Compound; Space group; System; Theory; Remark; Result; observed
VZn3Pt5; Imm2; -; AM05; doubtful: it includes the strain energy of another functional's geometry; formation energy -0.4 eV per atom; -
CaCu2O3; Pmmn; Bi_Ca, substitution level 1/8; MACE-MPA-0 (machine-learned potential); -; substitution energy 4.0 eV; -
Ta3WRu2; P4/mmm; -; HSE06; doubtful: it includes the strain energy of another functional's geometry; formation energy -0.4 eV per atom; -
Sc2Ir2O7; Fd-3m; Bi substituting for Ir, 1 in 8; HSE06; -; substitution energy -0.6 eV; -
Fr2RbNbTe4 (100); I-42m; 13.8 Å thick film; BEEF-vdW; doubtful: the cells may differ in a second way, such as a distortion that only some of them made, so their differences needn't come from the stated change; electron affinity 3.8 eV; -
BaRh6Si4; P-6m2; -; PET-OMat-S (machine-learned potential); -; "elastic constant C44 92.25 GPa; Poisson's ratio (Hill average) 0.298"; -
Sr2FeTaO6; Fm-3m; -; HSE12s; not the ground state; "calculated widest gap near the Fermi level 3.626 eV; calculated gap between filled and empty levels 3.626 eV; largest spin moment on one atom 4.341 μB"; Sr2FeTaO6 (alloy, Pnma): band gap 2.08 eV (nanostructure, diffuse reflectance)
GdCo4B; P6/mmm; Va_Gd⁰ (20-fold site), 36-atom simulation cell, with respect to the elemental phases; PBEsol; -; formation energy 4.1 eV; -
Sc2In2GaN5; R3m; C_N (next to 6 Sc), with 6.67% carbon; r²SCAN; -; "lattice constant a 3.211 Å; lattice constant c 39.10 Å; mean distance from the doped site to its 6 nearest neighbours 2.284 Å; change in volume per atom 0.851 %"; -
Cd2HgS2Te; I-4m2; Bi_Te, substitution level 1/5; r2SCAN+D3(BJ); doubtful: the moment doesn't fit the electron count, so bands are partly filled on this k-mesh; "net spin moment of the cell 1.23 μB; largest spin moment on one atom 0.333 μB"; -
HfPdSi; Pnma; In_Si, substitution level 1/8; r²SCAN; -; "lattice constant a 6.614 Å; lattice constant b 3.910 Å; lattice constant c 7.634 Å; mean distance from the doped site to its 9 nearest neighbours 2.778 Å; change in volume per atom 2.683 %"; -
LaAlTa2O8; Cm; Va_Ta⁰ (site 2 of 2), 48-atom simulation cell, with respect to the elemental phases; PBEsol; -; formation energy 13.4 eV; -